| compound | symmetry | functional | bulk modulus [GPa] | experiment |
|---|---|---|---|---|
| VIr2Zn | P4/mmm | PET-MAD-S 1.6 (machine-learned potential) | 227 | - |
| AsBr2CaClPb2 | P4/mmm, #123 | PBEsol | 39 | - |
| ordered Ta0.5Nb0.5W | Imm2, #44 | MACE-MPA-0 (machine-learned potential) | 281 | - |
| As2AuSb | I-42d, #122 | MACE-MPA-0 (machine-learned potential) | 55 | - |
| CaCsF4Rb | I4mm, #107 | PET-MAD-S 1.6 (machine-learned potential) | 38 | - |
| HfO8Si2Sn | Cmm2, #35 | PBEsol | 236 | - |
| Pd2Sn2SeS5 | Cm | rVV10 | 30 | - |
| C6Mo5W | P-6m2, #187 | SevenNet-l3i5 (machine-learned potential) | 377 | - |
| Y3InS | Pm-3m | PBEsol | 72 | - |
| Al5PtTiW | Pmm2, #25 | PET-OMat-S (machine-learned potential) | 137 | - |
| BaO8V2Zr | P-3m1, #164 | PBEsol | 70 | - |
| Cd2Mg3S6Zn | P1, #1 | MACE-MPA-0 (machine-learned potential) | 56 | - |
| WC-type ruthenium monoboride | - | PBEsol | 333 | bulk modulus = 261 GPa (powder) |
| AuCuV6 | Pm-3, #200 | PBEsol | 203 | - |
| CuInSiTe4 | I-4, #82 | SevenNet-0 (machine-learned potential) | 25 | - |
| C5Ge3Ti2 | R3m, #160 | PBEsol | 177 | - |